Calculated properties

In the lab, Sr2MoMnO6 ((NH4)3FeF6 type, Fm-3m) shows a density of 5.516 g/cm³ (X-ray density). We ran LDA on Sr2MoMnO6 (space group P4/mmm) and found that its crystallographic density D_x is 6.160 g/cm³, its average nearest-neighbor distance ⟨d_NN⟩ is 2.047 angstrom, its a-axis length is 3.872 angstrom, its c lattice constant is 7.589 angstrom and its mean Mn-site bond distance (CN = 6) is 1.915 angstrom.

When CuAlC2O6 (space group R-3) is calculated with MACE-MPA-0 (machine-learned potential), the elastic stiffness constant C11 is 230.8 GPa, the elastic stiffness constant C12 is 76.58 GPa, the elastic stiffness constant C13 is 51.40 GPa, the elastic stiffness constant C33 is 109.3 GPa and the elastic stiffness constant C44 is 1.18 GPa.

When zincblende Si0.5Ge0.5 (space group F-43m, #216) is calculated with PBE, the G_VRH is 56.93 GPa, the E_VRH is 136.0 GPa, the elastic stiffness constant C11 is 131.7 GPa, the elastic stiffness constant C12 is 45.26 GPa and the elastic stiffness constant C44 is 68.45 GPa.

We ran PET-MAD-S 1.6 (machine-learned potential) on cubic perovskite PbMoO3 (in the unit cell of BaMoO3) and found that its polycrystalline P-wave velocity is 5.119 km s⁻¹, its isotropic aggregate V_S is 2.372 km s⁻¹ and its Debye temperature Θ_D from the average sound velocity is 336.6 K.

We ran optB88-vdW on HfSnS2Se2 (space group P3m1, #156) and found that its calculated band gap E_g is 0.71 eV.

We ran HSE06@PBE on Al2SbP (space group Ima2) and found that its calculated band gap E_g is 0.88 eV.

We ran LDA on CoBi (space group P63/mmc) and found that its density of states within about 0.2 eV of the Fermi energy is 0.769 states/eV per atom and its average Fermi velocity is 4.608 10⁵ m/s.

We ran PBEsol on ordered In2.5Al0.5NSb2 (space group P3m1, #156) and found that its formation energy per atom is 0.15 eV atom⁻¹.

When InGaAlP3 (space group Cm, #8) (biaxially strained by +0.75% in the (100) plane) is calculated with PET-OMat-S (machine-learned potential), the strain energy per atom is 1.216 meV per atom and the average in-plane stress (tensile positive) is 1.133 GPa.

When SnGeSi2O8 (space group Pmmm) is calculated with rigid-ion Morse (force field), the average volume per atom is 9.5 A^3/atom.

When AlAs (aluminium arsenide) is calculated with PBE, the directionally averaged hole effective mass (harmonic mean) is 0.239 mₑ.

Experiment gives P2O5 (Fdd2) a formation enthalpy of -2.292 eV/atom (orthorhombic, 298 K). When P2O5 (space group Fdd2) is calculated with PBEsol, the formation energy per atom is -2.05 eV atom⁻¹.

When 3R-indium(II) selenide (external pressure of 3 GPa) is calculated with r²SCAN+D3(BJ), the average volume per atom is 27.2 A^3/atom.

When Al3PAsSb (space group Cm, #8) is calculated with PBE, the isotropic aggregate V_S is 3.287 km s⁻¹ and the Debye temperature Θ_D from the average sound velocity is 373.9 K.

In the lab, CdAg (Pm-3m) shows a volume of 18.46 Å³/atom (diffraction). We ran r2SCAN on CdAg (space group Pm-3m, #221) and found that its average volume per atom is 18.7 A^3/atom.

When ScTi2V (space group Pmm2, #25) is calculated with PBEsol (remark: doubtful: it includes the strain energy of another functional's geometry), the formation energy per atom is 0.18 eV atom⁻¹.

We ran PBEsol on TiW3C2N2 (space group P3m1) and found that its calculated band gap E_g is 0.00 eV.

We ran HSE06 on Li8GeO6 (space group R-3, #148) (biaxially strained by -0.8% in the (0001) plane) and found that its calculated band gap E_g is 6.12 eV.

In the lab, Ba2Zr6BCl17 (I4/m) shows a volume of 25.01 Å³/atom (diffraction). We ran MACE-MPA-0+D3(BJ) (machine-learned potential) on Ba2Zr6BCl17 (space group I4/m, #87) and found that its average volume per atom is 25.3 A^3/atom.

When VCuI2F (space group P2/m, #10) (in the unit cell of VCuBr2F) is calculated with LDA (remark: doubtful), the density of states within about 0.4 eV of the Fermi energy is 0.466 states/eV per atom.

Experimentally, ZrC (Fm-3m) has a shear modulus of 172 GPa (single crystal, 298 K, carbon-deficient, C/Zr 0.94-0.89), a Young's modulus of 402 GPa (nanoindentation), a C11 of 472 GPa (single crystal, 298 K, carbon-deficient, ZrC0.89 to ZrC0.94), a C12 of 100 GPa (roughly, at room temperature, from phonon dispersion curves), a C44 of 160 GPa (roughly, at room temperature, from phonon dispersion curves) and a Poisson's ratio of 0.196 (cubic, polycrystal, 293 K). When B1 zirconium(IV) carbide is calculated with MACE-MPA-0 (machine-learned potential), the G_VRH is 187.9 GPa, the E_VRH is 459.8 GPa, the elastic stiffness constant C11 is 528.4 GPa, the elastic stiffness constant C12 is 151.6 GPa, the elastic stiffness constant C44 is 187.5 GPa and the Poisson's ratio ν_H in the Hill approximation is 0.224.

Experiment gives ZrHg3 (Pm-3m) a volume of 20.79 Å³/atom (diffraction). We ran PBEsol on ZrHg3 (space group Pm-3m, #221) and found that its average volume per atom is 20.9 A^3/atom.

When GeZrO4 (space group P21/m, #11) (in the unit cell of HfZrO4) is calculated with PBE, the calculated band gap E_g is 3.19 eV.

We ran PBEsol on PdAs2 (palladium diarsenide) (space group I4/mmm, #139) (+2.4% (001) biaxial strain, out-of-plane dimension fixed) and found that its density of states within about 0.2 eV of the Fermi energy is 0.425 states/eV per atom and its average Fermi velocity is 7.695 10⁵ m/s.

We ran r²SCAN+D4 on cubic perovskite rubidium magnesium trifluoride (space group Pm-3m, #221) (remark: without LO-TO splitting) and found that its highest-frequency Γ mode without LO–TO splitting is 411 cm-1.

When MnPt3 (Pm-3m) at ambient pressure is measured, the saturation moment per atom is 1.01 μB. We ran PBE on Cu3Au-type MnPt3 (external pressure of 3 GPa) and found that its net magnetization is 1.05 μ_B/atom.

We ran PBEsol on Tl2OsCl3Br3 (space group Fmm2, #42) and found that its a-axis length is 9.607 angstrom, its b-axis lattice constant is 10.05 angstrom, its c lattice constant is 9.938 angstrom, its crystallographic density D_x is 6.539 g/cm³, its average nearest-neighbor distance ⟨d_NN⟩ is 2.615 angstrom and its shortest Os–X distance (X in the first shell) is 2.308 angstrom.

When cubic BaNbO3 (+1.5% shear deformation between [110] and [001]) is calculated with PBE, the calculated band gap E_g is 0.00 eV.

We ran PBE on CuCo (space group P3m1) (on the lattice of RhCo) and found that its net magnetization is 0.84 μ_B/atom.

We ran PET-OMAD-S (machine-learned potential) on RbSr2AsI2 (space group P-6m2, #187) and found that its average volume per atom is 38.0 A^3/atom.

We ran LDA on ordered Sn0.25Ge0.75Se (space group Pm, #6) and found that its average volume per atom is 22.3 A^3/atom.

When Pb2ZrSnSe6 (space group Cm, #8) (+0.75% shear deformation between [100] and [010]) is calculated with PBE, the conduction-band effective mass is 0.59 mₑ.